First-principles data

r²SCAN gives Na2CO3 (C2/m) a calculated band gap of 4.53 eV.

r²SCAN predicts that In4CdZnS8 (F-43m) has an effective mass of electrons of 0.14 m_0.

PBEsol gives a substitutional O impurity at the N site (next to 1 Hf and 3 Si) in HfGeSi4N8 (F-43m) (6.25% O substitution) a lattice parameter a of 8.091 angstrom, an average nearest-neighbor distance at the 4-coordinate dopant site of 1.967 angstrom and an atomic volume change ΔΩ/Ω_0 of 0.847 %.

r²SCAN gives Ga3CuLa (I4mm) a lattice parameter a of 4.279 angstrom and a c-axis lattice parameter of 10.41 angstrom. Experimentally, it has a = 4.284, c = 10.448 Å (293 K, diffraction).

vdW-DF-cx predicts that a neutral missing Sb atom in CuNiSb2 (P-3m1) (periodic cell with 36 atoms) has a mean density of states in a window of roughly ±0.4 eV centred on E_F of 0.424 states/eV per atom.

LDA predicts that the (100) surface of InAl2P3 (Imm2) (7.9 Å film) (remark: doubtful: it includes the strain energy of another functional's geometry) has a surface energy per unit area of 0.97 J/m^2.

HSE06@PBE gives the (010) surface of YTlBr4 (Cmmm) (10.5 Å film) an E_vac − E_CBM of 2.91 eV.

PBEsol gives the (100) surface of AgCuIn2S4 (I-4) (5.6 Å film) an ionization potential (IP) of 5.11 eV.

PBEsol+D3(BJ) predicts that Zn3S2Se (0 1 0) (Imm2) (d_slab = 11.6 Å) has an E_vac − E_CBM of 3.64 eV.

PBE+D3(BJ) gives a substitutional As impurity at the S site (site 1 of 4) in MoNbS4 (Cm) (site fraction 1/24) a mean density of states in a window of roughly ±0.4 eV centred on E_F of 0.473 states/eV per atom.

PBEsol gives the (0001) surface of Sc2O3 (P-3m1) (11.1 Å film) an ionization potential (IP) of 7.02 eV.

rev-vdW-DF2 predicts that a sheet of CdNiTiTe4 (R3m) (2 layers) (remark: doubtful) has a WF of 4.81 eV.